Computed values

1. Ni-Cu-In compound Ni2CuIn (space group P4/mmm): DFT-PBEsol ΔEf -0.09 eV per atom
2. Mn-Fe-Pt-Ni compound Mn2FePtNi2 (space group P4mm): DFT-PBEsol mean atomic volume 12.3 Å³/atom
3. MnSb2O6 (space group P-31m): DFT-HSE06 largest atomic spin magnetic moment 4.632 μ_B [expt.: MnSb2O6 (trigonal chiral P321): ordered moment 4.6 μB (for Mn, 2.6 K, neutron powder diffraction)]
4. potassium strontium antimonide (KSrSb) (space group P4/nmm): PET-OMAD-S+D3(BJ) (machine-learned potential) mean atomic volume 39.7 Å³/atom
5. ZnCdTaN3 (space group Cm): DFT-PBEsol mean atomic volume 13.8 Å³/atom
6. Pd-Zn-In compound PdZnIn4 (space group P4/mmm): DFT (LDA) ΔEf -0.20 eV per atom
7. C8H7BrO2 (space group P-1), under biaxial strain of +2% in the (001) plane: rVV10 (remark: doubtful) hole effective mass (harmonic mean over directions) 3.328 m_e
8. Al2As4Ga4PSb (space group Cm): MACE-MPA-0 (machine-learned potential) mean atomic volume 24.0 Å³/atom
9. MgNi6Ga (space group P4/mmm): DFT-r2SCAN ΔEf -0.16 eV per atom
10. Mn-Fe-Pt-Pd compound MnFe4Pt3Pd4 (space group Pmmm), +4.5% [100]/[010] shear strain: PET-OMat-S (machine-learned potential) (remark: not the ground state) strain-induced change in total energy 9.267 meV atom⁻¹, shear stress σs 4.612 GPa
11. C4H12Br6O4Ta2 (space group P-1), under biaxial strain of -3% in the (001) plane: r2SCAN+D3(BJ) (remark: doubtful) hole effective mass (harmonic mean over directions) 3.477 m_e
12. BiSb5Te9 (space group P3m1), cell parameters taken from InSb5Te9: rVV10 isotropic shear modulus μ (Hill approximation) 22.51 GPa, VRH-averaged elastic modulus E 56.87 GPa, second-order elastic constant C11 75.26 GPa, second-order elastic constant C12 21.66 GPa, second-order elastic constant C13 29.24 GPa, second-order elastic constant C33 52.24 GPa
13. ordered Zn0.5Cd0.5Te (space group P-4m2), -1.5% [110] uniaxial strain: DFT (LDA) hole effective mass (harmonic mean over directions) 0.140 m_e
14. U-Co-Ga compound UCoGa5 (space group P4/mmm): DFT-PBEsol DOS within ~0.2 eV of EF 0.636 states/eV per atom
15. Mg2Pb2SSe3 (space group P4mm), 3 GPa: DFT-PBEsol mean atomic volume 23.0 Å³/atom
16. RuAl2 (space group I4/mmm), +0.5% uniaxial strain along [001]: DFT-PBEsol strain-induced change in total energy 0.220 meV atom⁻¹, uniaxial normal stress (compression negative) 1.091 GPa